{"formula": "TaSiCSn", "sg": "#156", "xc": "MACE-MPA-0 (machine-learned potential)", "remark": "without LO-TO splitting", "highest-frequency Γ mode without LO–TO splitting [cm⁻¹]": 702}
{"formula": "Sr2PbTiO6", "sg": "P4/mmm", "xc": "LAK", "remark": "doubtful: it includes the strain energy of another functional's geometry", "E_form [eV per atom]": -2.64}
{"formula": "Ta2O5", "sg": "Cmmm", "case": "-3% uniaxial strain along [100]", "xc": "GGA-PBE", "remark": "doubtful", "average electron effective mass [m_e]": 0.58}
{"formula": "Li2BaTa2O7", "sg": "#139", "xc": "GGA-PBEsol", "wavenumber of the lowest-lying optical phonon at the Brillouin zone centre (negative if imaginary) [cm⁻¹]": 72.74, "mean electronic dielectric constant ε∞": 4.847, "direction-averaged n(0)": 2.202, "refractive index difference ne − no": -0.126}
{"formula": "YFe2CoH6", "sg": "#38", "xc": "MACE-MPA-0 (machine-learned potential)", "remark": "doubtful: it relaxed to a cell whose proportions differ from the given one's by over 8%", "wavenumber of the lowest-lying optical phonon at the Brillouin zone centre (negative if imaginary) [cm⁻¹]": 42.05}
{"formula": "Al3N2P", "sg": "Amm2", "xc": "PBE+D3(BJ)+SOC", "computed smallest valence-to-conduction band gap at the same k-point [eV]": 0.697}
{"formula": "VSiCSn", "sg": "#156", "xc": "LDA", "net spin moment [μB per atom]": 0.33}
{"formula": "Mn2BiBr", "sg": "#156", "xc": "RPBE", "cell volume per atom [Å³/atom]": 26.5}
{"formula": "Zr3Se4Te2", "sg": "#164", "xc": "GGA-PBE", "density of states N(E) averaged over approximately EF ± 0.2 eV [states/eV per atom]": 0.209}
{"formula": "ordered Hf0.5Zr0.5N", "sg": "#164", "xc": "SevenNet-0 (machine-learned potential)", "second-order elastic constant C44 [GPa]": 100.5, "ν (Hill average)": 0.320, "aggregate compressional wave velocity VP [km/s]": 6.241, "polycrystalline transverse sound velocity [km/s]": 3.211, "Debye characteristic temperature from elastic data [K]": 467.8}
{"formula": "ZrNbCl6", "sg": "#225", "xc": "SevenNet-0 (machine-learned potential)", "E_form [eV per atom]": -1.26}
{"formula": "PdSn4", "sg": "#68", "xc": "SevenNet-0 (machine-learned potential)", "cell volume per atom [Å³/atom]": 24.9, "experiment": "volume 23.55 Å³/atom (diffraction)"}
{"formula": "Al4TeSe2S", "sg": "P3m1", "case": "+1.5% biaxial strain in the (0001) plane, other dimensions held", "xc": "PBE+D3(BJ)", "wavenumber of the lowest-lying optical phonon at the Brillouin zone centre (negative if imaginary) [cm⁻¹]": 21.55, "mean electronic dielectric constant ε∞": 6.992, "direction-averaged n(0)": 2.644}
{"formula": "PtCo2Si6", "sg": "Immm", "xc": "RPBE", "remark": "doubtful: it includes the strain energy of another functional's geometry", "E_form [eV per atom]": -0.39}
{"formula": "rocksalt TaC", "sg": "#225", "xc": "GGA-PBEsol", "cell volume per atom [Å³/atom]": 11.0, "experiment": "volume 11.04 Å³/atom (diffraction)"}
{"formula": "GaAl5As6", "sg": "#25", "xc": "MACE-MPA-0 (machine-learned potential)", "cell volume per atom [Å³/atom]": 23.4}